First-principles data

crystal, space group, case, theory, result, experimental value
Th3P4-type La₃Se₄, -, NM calculation, DFT (r2SCAN), ρ_calc 6.45 g/cm3; E_coh per atom 5.43 eV per atom; DOS at E_F 0.97 per eV per atom, -
orthorhombic BCaRh₂Si, No. 63, -, DFT (r2SCAN), net magnetic moment μ 0.00 Bohr magnetons per atom, -
orthorhombic F₂Mn₃O₂, No. 74, -, r2SCAN+U, average volume per atom 12.9 Å^3/atom, -
rhombohedral Al₂Ir₉Li₅Ta₄, No. 160, -, DFT-PBE, net magnetic moment μ 0.00 Bohr magnetons per atom, -
orthorhombic Ba₂In, No. 62, -, DFT (r2SCAN), average volume per atom 44.7 Å^3/atom, -
tetragonal CePtSi₂, No. 129, -, DFT (r2SCAN), average volume per atom 20.2 Å^3/atom, CePtSi2 (Cmcm): volume = 18.99 Å³/atom (diffraction)
rhombohedral La₂O₆TiV, No. 148, -, r2SCAN+U, enthalpy of formation -3.44 eV per atom, -
cubic B₆Co₂₁Re₂, No. 225, -, DFT-PBEsol, average linear CTE at 300 K from full quasi-harmonic PBEsol calculations 8.0 ×10⁻⁶ K⁻¹; fraction of the positive thermal expansion canceled by negative-Grüneisen modes at 300 K (PBEsol) 0.0 %, -
YMn3O6, Pmc21, -, DFT (r2SCAN), average volume per atom 10.3 Å^3/atom, -
trigonal BaO₂Zn, No. 152, -, DFT (r2SCAN), calculated E_g^dir 2.88 eV, -
ilmenite-type NaNbO3, R-3, -, "G₀W₀@r2SCAN, before the exciton", calculated fundamental gap from G0W0 without electron–hole interaction 6.28 eV, -
rhombohedral Cl₆CuFe, No. 146, -, r2SCAN+rVV10, enthalpy of formation -0.87 eV per atom, -